[DFT-PBE] GeTiY [I4/mmm]: magnetic moment = 0.52 μB per atom
[DFT-r2SCAN] AgAu4InY2 [R-3m]: V/N = 20.6 A^3/atom
[DFT-PBE] FeNbO4 [C2/m]: mass per unit volume = 4.53 g/cm³, E_hull (compound itself excluded from the hull) = 12 meV per atom, cohesive energy Ec = 6.14 eV per atom
[DFT-PBE] S5SnTb2 [Pbam]: V/N = 21.2 A^3/atom [experiment: volume 20.64 Å³/atom (293 K, diffraction)]
[r2SCAN+rVV10] F5Na4Tl [R-3m]: formation enthalpy = -2.73 eV per atom
[DFT-r2SCAN] As2Mn2Pb2Tl [I4mm]: V/N = 24.4 A^3/atom
[DFT-r2SCAN] Bi2HfMgPt2 [I-42d]: V/N = 22.7 A^3/atom
[r2SCAN+rVV10] BHO2 [Pna21]: formation enthalpy = -1.99 eV per atom [experiment: BHO2 (phase not stated): formation enthalpy -789 kJ/mol (298 K)]
[DFT-HSE06] N7Na7Re2 [P1]: computed min. direct gap = 2.96 eV
[DFT-HSE06] TlLuF4 [Pnma]: magnetic moment = 0.00 μB per atom
[DFT-r2SCAN] CNTi2 [I41/amd]: V/N = 9.8 A^3/atom
[r2SCANh] TlBO3 [R-3c]: magnetic moment = 0.00 μB per atom
[r2SCAN+rVV10] brannerite-type MnV2O6 [C2/m]: V/N = 10.9 A^3/atom [experiment: volume 11.39 Å³/atom (diffraction)]
[PBE0] BeCO3 [Cc]: computed energy gap = 8.53 eV
[DFT-HSE06] CdRbSb [P-6m2]: computed energy gap = 0.62 eV
[r2SCAN+U] FeI6Nb [P-1] (remark: the magnetic order is undecided): magnetic moment = 0.38 μB per atom